| crystal | space group | case | functional | remark | result | measured |
|---|---|---|---|---|---|---|
| C18H10Cl2O2S2 | P-1 | at 3 GPa | PET-OMAD-S+D3(BJ) (machine-learned potential) | - | atomic volume 9 Å³/atom | C18H10Cl2O2S2 (P-1) at ambient pressure: volume 11.20 Å³/atom (130 K, diffraction) |
| ordered BaZn0.5Cd0.5 | Imm2 | - | DFT-LDA | doubtful: it relaxed to a cell whose proportions differ from the given one's by over 8% | electronic density of states near the Fermi level (within about 0.2 eV) 0.779 states/eV per atom; mean carrier speed at the Fermi energy 4.044 10⁵ m/s | - |
| Zr4CrAlN2 | P-6m2 | - | PBEsol+SOC | doubtful | theoretical band gap Eg 0.0 eV | - |
| In3B2PAs4 | Imm2 | - | DFT (r2SCAN) | - | atomic volume 21 Å³/atom | - |
| KTlBiH | P3m1 | - | vdW-DF2 | - | stiffness matrix element C44 7.32 GPa; ν_VRH 0.275; polycrystalline longitudinal sound velocity 2.077 km/s; polycrystalline transverse sound velocity 1.158 km/s; Debye temperature from elastic constants 118.7 K | - |
| NiSe2 | R-3m | - | HSE06+D3(BJ) | - | atomic volume 19 Å³/atom | NiSe2 (Pa-3): volume 17.65 Å³/atom (diffraction) |
| Sr4Li3AgTe4F4 | I-42m | -1% uniaxial strain along [110] | DFT (r2SCAN) | - | mean transverse strain ε_trans 0.272 % | - |
| W4AuGeC2 | P-6m2 | on the lattice of Cr4AuGeC2 | rMS-RPBEl | - | electronic density of states near the Fermi level (within about 0.2 eV) 0.552 states/eV per atom | - |
| ordered Ge0.6Sn0.4S0.6Te0.4 | Cm | - | PET-OMAD-S (machine-learned potential) | - | E_f -0.3 eV per atom | - |
| C6H6Al2F2O4 | P-1 | - | r2SCAN+D4 | - | E_f -1.1 eV per atom | - |
| Hf4MoN3 | P6_3/mmc | - | DFT (r2SCAN) | - | electronic density of states near the Fermi level (within about 0.4 eV) 0.522 states/eV per atom | - |
| CuAgGa2Se4 | P1 | - | PET-OMAD-S (machine-learned potential) | - | polycrystalline transverse sound velocity 1.833 km/s; Debye temperature from elastic constants 215.5 K | - |
| BaMg2Si2O7 | C2/c | - | AK13 | - | theoretical Eg (direct) 7.495 eV | - |
| NaCdSi | P4/nmm | on the lattice of NaAlSi | r2SCAN+rVV10 | - | theoretical band gap Eg 0.0 eV | - |
| Mg2Sc2O5 | P6_3/mmc | - | rigid-ion Morse (force field) | - | modulus of rigidity (Hill average) 45.41 GPa; modulus of elasticity (Hill average) 124.0 GPa; stiffness matrix element C11 245.2 GPa; stiffness matrix element C12 189.2 GPa; stiffness matrix element C13 72.35 GPa; stiffness matrix element C33 245.9 GPa | - |
| Mn2SbBi | R-3m | on the lattice of Sc2SbBi | DFT-LDA | - | theoretical band gap Eg 0.0 eV | - |